Formula & Space group & Case & Functional & Volume [Å³/atom] & experiment \\
\hline
AlGaO$_8$V$_2$ & Cm, No. 8 & - & r2SCAN+rVV10 & 11 & - \\
K$_2$Na$_2$O$_4$Pb & C2/m, No. 12 & - & HSE06 & 17 & - \\
AlCu & P6/mmm, No. 191 & - & TM & 15 & AlCu (C2/m): volume 14.03 Å³/atom (diffraction) \\
hexagonal diamond Si & P6$_3$/mmc, No. 194 & -1.5% (10-10) biaxial strain & r2SCAN & 20 & unstrained Si (Fd-3m): volume 20.02 Å³/atom (diffraction) \\
AuCaY$_2$Zn$_2$ & I4mm, No. 107 & - & r2SCAN & 23 & - \\
AlIn$_3$Te$_4$ & I422, No. 97 & - & MS0 & 31 & - \\
Ga$_5$P$_4$Sb & I-4m2, No. 119 & - & PET-OMAD-S (machine-learned potential) & 22 & - \\
SSeSr$_2$ & P4/mmm, No. 123 & - & PET-MAD-S 1.6+D3(BJ) (machine-learned potential) & 29 & - \\
AlGaS$_4$Tl$_2$ & I-42m, No. 121 & - & PBEsol & 24 & - \\
Heusler Cu$_2$InTi & - & - & PBEsol+SOC & 15 & volume 15.05 Å³/atom (diffraction) \\
MoSi$_8$VW$_2$ & P4/mmm, No. 123 & - & vdW-DF & 14 & - \\
Al$_2$GaN$_3$ & P6$_3$mc, No. 186 & +0.5% (0001) biaxial strain & r2SCAN & 11 & - \\
Sn2TiSe4Te2 & C2/m & at 1.5 GPa & HSE06+D3(BJ) & 24 & - \\
Ga$_2$Rh$_2$Sn & P-3m1, No. 164 & - & vdW-DF & 19 & - \\
AsBaPt$_2$ & I-42d, No. 122 & 0.5 GPa & HISS & 27 & - \\
PtRh$_2$Zn & Cmmm, No. 65 & - & HSE06 & 14 & - \\
Al$_2$Cd$_2$Ga & P2/m, No. 10 & - & PET-OMat-S (machine-learned potential) & 20 & - \\
AsBi$_3$Sn$_2$Zn$_2$ & C2, No. 5 & - & r2SCAN & 32 & - \\
Au$_2$I$_4$RbTl & I222, No. 23 & - & r2SCAN+D3(BJ) & 39 & - \\
Ge$_6$PbSn & R3m, No. 160 & - & GAM & 30 & - \\
CF$_2$In$_2$ & P-3m1, No. 164 & - & r2SCAN0 & 13 & - \\
Cu$_7$Pd & Fm-3m, No. 225 & - & AM05 & 12 & - \\
Pt$_2$Se$_3$Te$_3$Zr & P3m1, No. 156 & - & HSE06+D3(BJ) & 22 & - \\
Au$_3$Cu$_3$Hf$_3$Ti$_2$Zr & Cmm2, No. 35 & - & HSE06 & 17 & - \\